Computed values

## cubic NaMg4Sc [F-43m], +1.2% uniaxial strain along [111]
DFT (PBEsol) results
density of states N(E) averaged over approximately E_F ± 0.2 eV: 0.874 states/eV per atom
strain energy: 0.770 meV atom⁻¹
uniaxial stress σ (positive in tension): 0.843 GPa

## B2 AgZn
WC results
volume: 15.3 Å³ per atom
measured: volume = 15.72 Å³/atom (diffraction)